GGA-PBEsol run on Rb2AuCl (space group Cmcm) finished: average volume per atom = 35.4 Å3/atom
HSE06+D3 run on ZrSe2 (space group R-3m), +1.5% biaxial strain in the (0001) plane, other dimensions held finished: calculated direct band gap = 1.903 eV, strain energy Es = 4.618 meV atom⁻¹, mean in-plane normal stress in the tension-positive convention = 1.854 GPa; vs lab value: unstrained ZrSe2 (P-3m1): smallest direct gap 1.61 eV